[PBEsol] NaCuZrO3 (Cmcm): harmonic mean of the directional hole effective masses = 1.894 m_0
[r2SCAN+D3(BJ)] P4SeO7 (#2), P = 8 GPa (remark: doubtful): harmonic mean of the directional hole effective masses = 1.561 m_0
[HSE06] ordered InZrSe1.5S1.5 (#6), +1% (001) biaxial strain: computed band gap Eg = 0.00 eV
[SOGGA11] CuMn2O4 (Fd-3m), spins parallel: net spin moment = 0.71 μB/atom
[r2SCAN+SOC] MgPt6Ga (P4/mmm): electronic DOS in a window of about ±0.2 eV centered on the Fermi energy = 0.675 states/eV per atom
[AM05] FeZn6 (#225), ferromagnetic order: electronic DOS in a window of about ±0.4 eV centered on the Fermi energy = 0.327 states/eV per atom, max. atomic spin moment ms = 1.408 μ_B
[LDA] InTlH6 (#225): volume per atom = 14.2 Å³ per atom
[MACE-MPA-0 (machine-learned potential)] LaZrPd6 (P4/mmm), +1.5% uniaxial strain along [100]: volume per atom = 17.8 Å³ per atom
[HSE06] Sr2ZnO2Cl2 (#12): formation energy = -2.38 eV per atom
[sX-LDA] Mg2Ga2S5 (#164): computed band gap Eg = 2.06 eV
[mBEEF] Pt3Ni5Ge3Si5 (#8), P = 9 GPa: computed band gap Eg = 0.00 eV
[PBEsol] NbPt (#10): electronic DOS in a window of about ±0.2 eV centered on the Fermi energy = 0.561 states/eV per atom
[CHGNet 0.3.0 (machine-learned potential)] Pt3Si (#12), +0.75% (001) biaxial strain: volume per atom = 15.3 Å³ per atom
[r²SCAN] Ti2VMoC4 (#12): Debye characteristic temperature from elastic data = 911.9 K
[HSE06] Ta4Hf5 (#164) (remark: without LO-TO splitting): highest optical phonon frequency at Γ = 179 1/cm
[MACE-MPA-0 (machine-learned potential)] Ba4TiRuO8 (#65): formation energy = -2.63 eV per atom
[LDA] Ni3Li (#25): lowest zone-centre optic mode frequency (negative when imaginary) = 132.9 1/cm
[PBEsol] Sc2Ru3Co (#166) (remark: without LO-TO splitting): highest optical phonon frequency at Γ = 315 1/cm
[PET-MAD-S 1.6+D3(BJ) (machine-learned potential)] scandium oxide chloride (#12): volume per atom = 17.9 Å³ per atom
[r²SCAN] SrPd5Ga2 (#71), -2.4% (100) biaxial strain: a-axis lattice constant = 4.098 angstrom, unit-cell parameter b = 6.907 angstrom, lattice constant c = 9.890 angstrom, mass density = 9.005 g/cm^3, average nearest-neighbor distance = 2.499 angstrom, shortest Sr nearest-neighbour distance = 3.278 angstrom
[PET-MAD-S 1.6+D3(BJ) (machine-learned potential)] Ca3SbBrCl2 (#123) (remark: without LO-TO splitting): highest optical phonon frequency at Γ = 273 1/cm
[r²SCAN] Ni2TiO4 (Fd-3m): mass density = 5.281 g/cm^3, average nearest-neighbor distance = 1.905 angstrom, a-axis lattice constant = 8.324 angstrom, mean bond length between the Ni site and its 6 nearest neighbours = 2.057 angstrom
[rMS-RPBEl] Sr2CoO3Cl (#129), ferromagnetic order: electronic DOS in a window of about ±0.4 eV centered on the Fermi energy = 0.390 states/eV per atom, spin polarisation near the Fermi level = 3.24 %, max. atomic spin moment ms = 1.668 μ_B [expt.: Sr2CoO3Cl (P4/nmm): ordered moment 2.82 μB (for Co, at 3 K, by neutron diffraction, on a powder)]
[PBEsol] antiperovskite tetracobalt nitride, P = 12 GPa: computed band gap Eg = 0.00 eV
[HSE06] Cd2HgSSe2 (#36): a-axis lattice constant = 12.89 angstrom, unit-cell parameter b = 7.438 angstrom, lattice constant c = 7.009 angstrom, mass density = 6.080 g/cm^3, average nearest-neighbor distance = 2.592 angstrom
[HISS] Pd3CuIn2 (P3m1) (remark: doubtful): electronic DOS in a window of about ±0.2 eV centered on the Fermi energy = 0.294 states/eV per atom
[HSE06] NaCdPS4 (#82): a-axis lattice constant = 6.410 angstrom, lattice constant c = 9.196 angstrom, mass density = 2.590 g/cm^3, average nearest-neighbor distance = 2.214 angstrom
[G0W0+BSE] monogermane (#19): median optical transition energy = 9.277 eV
[rVV10] Fe7Ni2 (P-3m1), +1.2% biaxial strain in the (0001) plane: volume per atom = 12.0 Å³ per atom
[N12] C2H8AtN (#12) (remark: doubtful): harmonic mean of the directional hole effective masses = 1.726 m_0
[LDA] Na2CuCl3 (#139): effective mass of electrons = 0.37 m_0
[PET-OMat-S+D3(BJ) (machine-learned potential)] FeC4N6 (#136): second-order elastic constant C44 = 24.00 GPa, Poisson's ratio (Hill) = 0.372